Computed values

Q: What does r2SCAN give for the point defect Ti_Nb (site 2 of 3) in N6 Nb5 Ta1 [P-6m2, hexagonal] (6.67% Ti-doped)?
A: The a-axis lattice constant is 2.947 Å, the lattice parameter c is 17.21 Å, the ⟨dNN⟩ (dopant site, 6-fold coordination) is 2.218 Å and the ΔV/V (per-atom volumes) is -0.574 %.

Q: What does PBEsol give for Ge1 Ni1 Pd1 Si1 [P2₁/m, monoclinic]?
A: The enthalpy of formation is -0.51 eV/atom.

Task: estimate the PBE result for the (111) surface plane of L12 PdNi₃ (6.3 Å thick film).
Answer: N(E) within ~0.2 eV of EF 1.948 states/eV per atom, DOS spin polarization near EF -77.24 % and largest local spin magnetic moment μ_spin 0.772 Bohr magnetons

Task: estimate the PBE result for the (010) surface plane of Bi1 Ga1 Zr2 [Amm2, orthorhombic] (3.9 Å thick film).
Answer: N(E) within ~0.2 eV of EF 1.295 states/eV per atom

Q: What does r2SCAN give for the point defect Zn_Al (site 2 of 2) in Al1 As3 Ga1 In1 [P3m1, trigonal] (25% Zn-doped) (remark: doubtful)?
A: The total spin moment ms of the cell is 0.328 Bohr magnetons and the largest local spin magnetic moment μ_spin is 0.084 Bohr magnetons.

Q: What does PET-OMat-S (machine-learned potential) give for the (100) surface plane of Mo1 Ni1 [P4/nmm, tetragonal] (11.0 Å thick film)?
A: The surface energy is 2.44 J m-2.

Q: What does RPBE give for the point defect Nb_V in a sheet of vanadium(IV) selenide (VSe₂) (25% Nb-doped, at an in-plane biaxial strain of +1.5%) (remark: not the ground state; doubtful)?
A: The electron work function is 4.81 eV.

Q: What does PBEsol give for a nanosheet of Ge4 H1 (H → Br in the outermost H layer)?
A: The valence band maximum below the vacuum level is 5.40 eV.

Q: What does PBEsol give for the (110) surface of bcc Fe [Im-3m] (13.8 Å film)?
A: The mean nearest-neighbor separation is 2.420 Å, the slab thickness between the outermost nuclei is 11.87 Å and the closest atom–atom distance is 2.419 Å.

Q: What does PBE give for La2 Lu1 O6 Y1 [P3m1, trigonal]?
A: The enthalpy of formation is -3.44 eV/atom.

Q: What does PBEsol+D3(BJ) give for the (010) surface plane of gamma-aluminum trihydride (11.0 Å thick film)?
A: The calculated bandgap energy is 2.61 eV.
Measurements on bulk AlH3 (R-3c) find an optical gap of 3.72 eV (powder, UV-vis diffuse reflectance absorption edge).

Task: estimate the PBE result for the (10-10) surface plane of Pt1 Sn2 Zn1 [P-3m1, trigonal] (11.4 Å thick film).
Answer: mean nearest-neighbor separation 2.668 Å, slab thickness between the outermost nuclei 9.791 Å and closest atom–atom distance 2.602 Å

Q: What does PBE+D3(BJ) give for a nanosheet of 3R-tantalum disulphide [R3m, rhombohedral] (1 layer thick)?
A: The electron work function is 5.92 eV.
As measured, TaS2 (P63/mmc) has a work function of 5.6 eV.

Q: What does PBE give for the (010) surface of MnP-type PtGe [Pnma] (7.5 Å film)?
A: The mean nearest-neighbor separation is 2.492 Å, the slab thickness between the outermost nuclei is 5.811 Å and the closest atom–atom distance is 2.463 Å.

Task: estimate the PET-OMat-S (machine-learned potential) result for the point defect Al_Ru in face-centered cubic elemental ruthenium (1 of 27 replaced).
Answer: ΔE_sub -0.90 eV

Task: estimate the PBE result for the (010) surface plane of orthorhombic zinc silicon nitride (9.5 Å thick film).
Answer: mean nearest-neighbor separation 1.792 Å, slab thickness between the outermost nuclei 8.346 Å and closest atom–atom distance 1.663 Å

Task: estimate the r2SCAN result for Al4 Ga1 P5 [Imm2, orthorhombic] (remark: doubtful).
Answer: effective mass of electrons 0.33 m0

Task: estimate the r2SCAN result for a neutral N vacancy (site 4 of 4) in Zn2SnGeN4 [Pc] (32-atom cell) (remark: doubtful).
Answer: total spin moment ms of the cell 1 Bohr magnetons

Task: estimate the LDA result for the (110) surface plane of rocksalt caesium fluoride [Fm-3m, cubic] (6.3 Å thick film).
Answer: EA 1.25 eV

Q: What does PBE give for the point defect Liᵢ⁰ in w-boron nitride (+1.5% biaxial strain in the (0001) plane, 48-atom supercell)?
A: The maximum host-atom displacement Δr_max is 0.115 Å.

Task: estimate the HSEsol result for LaYO3 [P-3m1].
Answer: calculated largest gap near EF 5.416 eV and calculated gap between the highest occupied and lowest unoccupied levels 5.416 eV

Q: What does LAK give for a nanosheet of S1 Se1 W1 [Cm, monoclinic] (1 layer thick) (remark: doubtful)?
A: The EA is 3.95 eV.

Task: estimate the PBEsol result for the (0001) surface plane of lonsdaleite elemental silicon (slab thickness 12.6 Å, H-passivated).
Answer: EA 3.90 eV

Task: estimate the LDA result for the (010) surface plane of Cd3 Mg1 O4 [Amm2, orthorhombic] (8.6 Å thick film).
Answer: valence band maximum below the vacuum level 5.68 eV